First-principles data

Crystal	Space group	System	Theory	Remark	Result	lab value
diamond cubic silicon(0 0 1)	No. 227	H-passivated thin film, t = 16.3 Å	DFT-PBEsol	-	calculated min. direct gap 0.800 eV	bulk Si (Fd-3m): smallest direct gap = 3.4 eV (300 K)
SnSSe	-	point defect V(S)[0] in a sheet, 36 atoms per supercell	HSE06@PBE	doubtful	electron affinity 5.05 eV	-
zinc-blende CdTe	F-43m	(110) surface, 11.4 Å film	vdW-DF	-	electron affinity 3.72 eV	CdTe (zinc blende, F-43m): electron affinity = 4.28 eV (300 K)
ordered Mg0.5Zn0.5O	No. 166	-	DFT-PBE	-	unit-cell parameter a 3.039 angstrom; c 14.80 angstrom; theoretical density 5.122 g/cm3; average nearest-neighbor distance ⟨d_NN⟩ 2.134 angstrom; min. internuclear distance 2.123 angstrom	-
ordered Cd0.75Hg0.25Cl1.25Br0.75	No. 8	nanosheet, 2 monolayers	HSE06@PBE	-	calculated min. direct gap 3.709 eV	-
AlGa5P6(0 1 0)	No. 8	5.8 Å slab	GLLB-SC	-	calculated min. direct gap 1.424 eV	-
ordered PtGe0.5Si0.5(1 0 0)	No. 51	9.9 Å slab	DFT-PBE	-	density of states N(E) averaged over approximately E_F ± 0.2 eV 0.187 states/eV per atom	-
Re3Se4Cl	No. 2	nanosheet, 1 ML	PBE+D3(BJ)	-	cleaving energy 0.44 J/m^2	-
A15 V3Sn	No. 223	-	PW91	doubtful	density of states N(E) averaged over approximately E_F ± 0.4 eV 1.214 states/eV per atom	-
BiSb3Te6	Cm	neutral Te vacancy (site 2 of 6), 30-atom cell	r²SCAN+D4	-	calculated widest band gap in the vicinity of the Fermi level 0.303 eV; calculated HOMO-LUMO gap 0.303 eV	undoped BiSb3Te6 (alloy, R-3m): band gap = 0.17 eV (FTIR absorption edge)
Li3AlGa2O6(1 0 0)	No. 12	4.2 Å slab	DFT-PBEsol	-	surface energy 2.34 J/m^2	-
Sr2CaGa3Ge3H3	R3	-	PW91	-	E_mix (ref. CaGaGeH and SrGaGeH, both P3m1) 1.296 meV atom⁻¹	-
B1 cesium fluoride	-	-	DFT-r2SCAN	-	unit-cell parameter a 6.012 angstrom; theoretical density 4.643 g/cm3; average nearest-neighbor distance ⟨d_NN⟩ 3.006 angstrom; average bond length from Cs to its 6 closest atoms 3.006 angstrom	a = 6.01 Å (cF8), density = 4.627 g/cm³ (NaCl structure)
BC8 carbon	-	point defect Sn(C), 1/32 substitution	PW91	doubtful: it includes the strain energy of another functional's geometry	energy of substitution 10.21 eV	-
Mg3SbAsP4	No. 215	-	DFT-PBEsol	doubtful: the cell and its end members may not have kept one structure	E_mix (ref. Mg3Sb2P4 and Mg3As2P4, both P-43m) -37.56 meV atom⁻¹	-
IGZO	No. 160	-	HSEsol	-	calculated widest band gap in the vicinity of the Fermi level 2.905 eV; calculated HOMO-LUMO gap 2.905 eV	InGaZnO4 (R-3m): band gap = 3.27 eV (powder, optical gap)
TiPt2Se6	No. 164	point defect V(Se)[0] (site 1 of 3), supercell size: 36 atoms, reference: pure elements	PBE+D3(BJ)	-	defect formation enthalpy ΔH_f 2.03 eV	-
SnSi5Ge3C3	Cm	-	PET-OMat-S (machine-learned potential)	-	longitudinal sound velocity v_l (polycrystalline) 6.738 km/s; transverse acoustic velocity v_T in polycrystalline form 3.985 km/s; Debye temperature from elastic constants 517.4 K	-
Sc3InAlGaN6	No. 8	-	DFT-PBEsol	-	G_VRH 128.1 GPa; E_VRH 319.6 GPa; frequency of the highest optical mode at Γ in the computed cell 679.0 cm-1; E_mix (ref. Sc3InAl2N6 and Sc3InGa2N6, both Cm) 1.559 meV atom⁻¹; Poisson's ratio (Voigt–Reuss–Hill average) 0.247; longitudinal sound velocity v_l (polycrystalline) 8.258 km/s	-
monoclinic hafnium oxide(0 0 1)	-	5.2 Å slab	DFT-PBEsol	doubtful: the cells may differ in a second way, such as a distortion that only some of them made, so their differences needn't come from the stated change	VBM depth below vacuum 7.18 eV	-
α-Al2O3	R-3c	-	DFT (LDA)	-	theoretical density 4.043 g/cm3; average nearest-neighbor distance ⟨d_NN⟩ 1.849 angstrom; unit-cell parameter a 4.740 angstrom; c 12.91 angstrom; average bond length from Al to its 6 closest atoms 1.904 angstrom	density = 3.99 g/cm³ (corundum, ruby), a = 4.758, c = 12.991 Å (sapphire, 298 K)
InGa2As3(11-20)	No. 156	4.2 Å slab	vdW-DF-cx	-	VBM depth below vacuum 5.21 eV	-
ordered Bi2S0.5Se2.5	No. 12	nanosheet, 1 ML	PET-OMat-S+D3(BJ) (machine-learned potential)	-	cleaving energy 0.34 J/m^2	-
molybdenum phosphide	No. 156	point defect Te(P), biaxial ε_∥ = -0.8% on (0001), doping level 1/18	DFT-PBE	-	unit-cell parameter a 3.215 angstrom; c 3.248 angstrom; average distance from the dopant site to its 6 nearest neighbors 2.595 angstrom; ΔV_atom/V_atom 1.149 %	-